Computed values

formula; symmetry; system; functional; volume [Å³/atom]; expt.
Si₃CGe₂; P3m1, no. 156; -; PET-OMat-S (machine-learned potential); 17.7; -
tetragonal BaTiO₃; -; -; PBEsol; 12.7; volume = 12.85 Å³/atom (diffraction)
BaSrTiSnO6; I-4; -; MACE-MPA-0 (machine-learned potential); 13.4; -
Pt₃Fe; Cmmm, no. 65; under biaxial strain of +3% in the (001) plane; PBEsol; 14.9; unstrained Pt3Fe (Pm-3m): volume = 14.42 Å³/atom (diffraction)
Cu₂ZnSnSTe₃; P1, no. 1; uniaxially strained by -2.4% along [001]; PBEsol; 25.4; -
ordered InP₀.₅As₀.₅; P4̄m2, no. 115; -; PET-OMAD-S (machine-learned potential); 26.8; -
InGaAlP₃; Cm, no. 8; external pressure of 2 GPa; GFN1-xTB (tight binding); 22.5; -
NbRu2Al; Fm-3m; -; PBE; 14.8; volume = 14.43 Å³/atom (diffraction)
FePtNi₂; Pmmm, no. 47; under biaxial strain of +0.8% in the (001) plane; PBEsol; 12.0; -
Nd₅Mn₂Rh₃; I2₁3, no. 199; -; PBE; 24.1; -
TbMnB3; Cmcm; -; PBE; 11.2; -
CeNi₄Cd; F4̄3m, no. 216; -; PET-OMat-S (machine-learned potential); 14.7; volume = 14.72 Å³/atom (diffraction)
AuCuSn₂; P3̄m1, no. 164; -; optB88-vdW; 21.7; -
Ga₅InP₂As₄; R3, no. 146; -; MACE-MPA-0 (machine-learned potential); 23.7; -
Ti₃MoSi₃Ge; Pmm2, no. 25; under biaxial strain of +2.4% in the (001) plane; PET-MAD-S 1.6 (machine-learned potential); 15.2; -
ordered Ta₀.₂₅Nb₀.₇₅Co₂; R3m, no. 160; under biaxial strain of -1.5% in the (0001) plane; PBEsol; 12.0; -